| Formula | Symmetry | System | experimental value | Method | Remark | Result |
|---|---|---|---|---|---|---|
| CsCl-type CaCd | - | (1 1 0) face, film thickness 13.3 Å | - | DFT-PBEsol | doubtful | density of states within about 0.2 eV of the Fermi energy 0.645 states/eV per atom |
| AlInGa6As8 (aluminum indium gallium arsenide) | Pm | - | - | PBE+D3 | doubtful: it includes the strain energy of another functional's geometry | enthalpy of mixing ΔH_mix from the R3m end members InGa3As4 and AlGa3As4 -1.018 meV atom⁻¹ |
| delafossite CuInO2 | R-3m | Co substituting for In, 1 in 7 | - | DFT-PBE | - | total spin magnetic moment of the cell 4 μB; highest spin moment of any atom 2.732 μB |
| ordered Cd0.5Zn0.5S | P3m1 | (11-20) face, film thickness 7.9 Å | - | PBE0@PBE | - | computed bandgap energy 3.9 eV |
| LiCrRu2 | Fm-3m | (110) surface, 8.2 Å film | - | DFT-PBE | doubtful | surface formation energy 2.1 J/m² |
| Ag-Cu-Sn compound AgCuSn | I4/mmm | (0 0 1) face, film thickness 13.3 Å | - | DFT-PBEsol | - | work function Φ 4.5 eV |
| Pb3SSe2 | Immm | (0 1 0) face, film thickness 6.0 Å | - | DFT-r2SCAN | - | average nearest-neighbour interatomic distance 2.749 angstrom; film thickness (nucleus to nucleus) 3.054 angstrom; minimum nearest-neighbour distance 2.664 angstrom |
| LiAlSe2 (lithium aluminum selenide) | R-3m | - | LiAlSe2 (Pna21): band gap = 3.6 eV (powder, optical band gap) | HSEsol | - | computed widest DOS gap near the Fermi level E_F 2.384 eV; computed energy of the lowest unoccupied state relative to the highest occupied state 2.384 eV |
| InSb3Te6 | - | sheet | - | HSEsol | doubtful | CBM depth below vacuum 4.6 eV |
| AlVC2 (aluminum vanadium carbide) | P6_3mc | (11-20) face, film thickness 4.9 Å | - | revPBE | - | CBM depth below vacuum 3.8 eV |
| breithauptite (NiSb) | P63/mmc | (10-10) surface, 10.3 Å film | - | DFT-PBE | - | surface formation energy 0.8 J/m² |
| pre-perovskite O3PbTi | - | indium at the lead position, on 1 of 8 sublattice sites | - | DFT-r2SCAN | - | total spin magnetic moment of the cell 1 μB; highest spin moment of any atom 0.106 μB |
| Nb2S5Se2TeW2 | Pm | - | - | DFT (LDA) | doubtful: it includes the strain energy of another functional's geometry | enthalpy of mixing ΔH_mix from the Pm end members Nb2W2S5Se3 and Nb2W2S5Te3 -8.621 meV atom⁻¹ |
| B2 RuSi | - | - | - | DFT-PBEsol | - | density of states within about 0.4 eV of the Fermi energy 0.143 states/eV per atom |
| zeta′-Ag2Ga | - | cadmium at the gallium position (site 1 of 2), on 1 of 9 sublattice sites | - | DFT (LDA) | - | density of states within about 0.4 eV of the Fermi energy 0.242 states/eV per atom |
| GeMg2O6Ti | R3 | copper at the magnesium position (site 1 of 2), on 1 of 8 sublattice sites | - | vdW-DF-C09 | doubtful | total spin magnetic moment of the cell 1 μB; highest spin moment of any atom 0.575 μB |
| Al2InSSe2 | - | nanosheet | - | PBE+D3(BJ) | - | computed bandgap energy 1.9 eV |
| C2NbSi | Cm | - | - | DFT-PBE | - | average bond length from Si to its 4 closest atoms 1.894 angstrom; average bond length from Nb to its 4 closest atoms 2.158 angstrom |
| ordered In0.75Al0.25P | Cm | - | In0.75Al0.25P (alloy, P63mc): band gap = 2.05 eV (nanostructure, 300 K, cathodoluminescence) | HSE06@PBE | - | computed bandgap energy 1.7 eV |
| FeNi2O4 (iron nickel oxide) | I4_1/amd | neutral antisite nickel on the iron sublattice, 28-atom supercell | - | DFT-PBE | doubtful | highest spin moment of any atom 3.435 μB |
| ordered Zr0.2Ti0.8N | I4/m | - | - | DFT-PBEsol | - | B_0 287 GPa |
| ordered Cd0.5Zn0.5Te | R3m | (11-20) face, film thickness 8.9 Å | - | DFT-PBE | - | CBM depth below vacuum 3.3 eV |
| C2SiW | P3m1 | - | - | DFT-PBEsol | - | a-axis length 3.090 angstrom; lattice parameter c 11.08 angstrom |
| MgO3Si | C2/m | - | MgO3Si (enstatite, Pbca): band gap = 8.8 eV (300 K, normal-incidence specular reflectance) | DFT-PBEsol | - | computed bandgap energy 4.5 eV |